According to r²SCAN, tetragonal Sc2HfAl [P4/mmm] has a volume of 21.4 Å³ per atom.
At the r2SCAN+U level, monoclinic RbCeCr2O8 [C2/m] shows a volume of 19.0 Å³ per atom.
At the r2SCAN+U+rVV10 level, monoclinic KLiCoCl4 [P2_1/m] shows a volume of 24.2 Å³ per atom.
According to r2SCAN+rVV10, monoclinic C12H22BN [P2_1] has a volume of 7.3 Å³ per atom.
At the r2SCAN+rVV10 level, trigonal NaInNpCl6 [P-31c] shows a volume of 30.6 Å³ per atom.
At the r2SCAN+rVV10 level, orthorhombic C6H4INS2 [P2_12_12_1] shows a volume of 14.1 Å³ per atom. When it is measured, the volume is 14.65 Å³/atom (295 K, diffraction).
At the r²SCAN level, orthorhombic CaScZr2N4 [Imma] shows a volume of 12.4 Å³ per atom.
According to r²SCAN, cubic GaAlGe [F-43m] has a volume of 19.8 Å³ per atom.
According to r²SCAN, tetragonal ZrTi2Rh [P4/mmm] has a volume of 17.2 Å³ per atom.
At the r2SCAN+rVV10 level, LiBiBr4 [C2/m] shows a volume of 29.9 Å³ per atom.
At the r²SCAN level, tetragonal Ti2CoPd9 [P4/mmm] shows a volume of 14.6 Å³ per atom.
At the r2SCAN+rVV10 level, orthorhombic YTeSe [Immm] shows a volume of 27.6 Å³ per atom.
According to r²SCAN, cubic AgRh2Se4 [Fd-3m] has a volume of 21.1 Å³ per atom.
At the r²SCAN level, rhombohedral Zr2MnOs3 [R-3m] shows a volume of 16.5 Å³ per atom.
At the r²SCAN level, tetragonal Ca2Ni3AlGe4 [P-4m2] shows a volume of 16.7 Å³ per atom.
At the r2SCAN+rVV10 level, hexagonal HgVSe2 [P6_3/mmc] shows a volume of 22.4 Å³ per atom.